DFT results

Rb2MnCl4 in No. 139 was studied in hybrid DFT (HSE06), where its formation energy equals -1.92 eV atom⁻¹. Hg4MgSe4Te in No. 44 was studied in DFT (r2SCAN), where its lattice constant a equals 4.423 Å, its unit-cell edge length b equals 4.423 Å, its lattice constant c equals 30.84 Å, its calculated density equals 6.991 g/cm^3 and its mean nearest-neighbour (NN) spacing equals 2.671 Å. Within AM05, W2Al2S5O3 in No. 1 is found to have an average DOS within approximately ±0.4 eV of the Fermi level of 0.318 states/eV per atom and a mixing enthalpy with respect to P21/c WAlO4 and P21/c WAlS4 of 103.8 meV atom⁻¹. Within PET-MAD-S 1.6+D3(BJ) (machine-learned potential), ZrSnPtS6 in P3m1 (+2.25% shear strain between [11-20] and [1-100]) (remark: without LO-TO splitting) is found to have a highest Γ-point phonon frequency of 370 cm^-1. Within MACE-MPA-0 (machine-learned potential), ordered Mg0.75Hg0.25S in No. 215 is found to have a formation energy of -1.10 eV atom⁻¹. CuZn2Ga in P4/mmm was studied in vdW-DF3-opt1, where its atomic volume equals 14.1 Å³/atom. Measurements on GeO2 (P42/mnm) find a static permittivity of 14.5 (single crystal, in the basal plane, infrared reflectance). rutile GeO2 in No. 136 was studied in DFT (LDA), where its static dielectric constant κ equals 13.2. K2PdF3Br in No. 38 was studied in SevenNet-0 (machine-learned potential), where its VRH shear modulus G equals 8.14 GPa, its Hill-averaged Young's modulus equals 21.23 GPa, its Voigt-Reuss-Hill Poisson ratio ν_VRH equals 0.304, its longitudinal sound speed in the polycrystalline material equals 2.849 km s⁻¹, its S-wave velocity of the polycrystalline material equals 1.513 km s⁻¹ and its Debye temperature from elastic constants equals 181.2 K.